| Crystal | Space group | Case | experimental value | Functional | Calculated bandgap energy [eV] |
|---|---|---|---|---|---|
| monoclinic hafnium(IV) oxide | P21/c | - | band gap 5.8 eV (monoclinic) | HSE06 | 5.6 |
| MgZnCdO3 | Cm | - | - | HSE06 | 2.2 |
| Ca4P2O | I4/mmm | - | - | PBEsol0 | 2.7 |
| AlGaNP | Pmn21 | - | - | PBE | 0.0 |
| 3R-MoSSe | R3m | two-dimensional crystal, 1L | MoSSe (P3m1): optical gap 1.78 eV (film, 1 layer, 0 K, photoluminescence of the neutral exciton) | PBE+D2 | 1.7 |
| SrCaCd2Br8 | - | sheet | - | HSE06 | 4.5 |
| InGa3As4 | P-43m | - | In0.25Ga0.75As (alloy, F-43m): band gap 1.18 eV (film, strained on GaAs, optical measurement) | HSE06 | 0.7 |
| trigonal diyttrium dioxide sulfide(11-20) surface | - | thickness t = 5.6 Å | bulk Y2O2S (P-3m1): band gap 4.8 eV | HSE06@PBE | 3.3 |
| Sb2SeTe2(010) surface | Cm | thickness t = 8.4 Å | bulk Sb2SeTe2 (alloy, R-3m): band gap 0.24 eV (300 K, infrared transmission) | PBE | 0.9 |
| H4AsF | Cmc21 | - | - | PBE+D3(BJ) | 4.9 |
| BaSrF2Cl2 | Imma | - | - | PBE | 5.7 |
| WMoSi4 | Cmmm | (010) surface, 15.8 Å film | - | PBE | 0.0 |
| W2NbMoGe2Si6 | Pm | - | - | PBE | 0.0 |
| SnSi(100) surface | Pmma | 10.5 Å slab, dangling bonds saturated with H | - | HSE06 | 1.5 |
| AlGa2PAs2(100) surface | Imm2 | thickness t = 4.0 Å | - | HSE06@PBE | 2.6 |
| ZrGeO4 | I41/a | (001) surface, 5.3 Å film | - | PBEsol | 3.6 |